PrTi2Al20 (Fd-3m): calculated and measured properties

Volume
- calculated, r2SCAN meta-GGA: 17.02 Å³/atom
- measured: 17.35 Å³/atom (298 K, diffraction)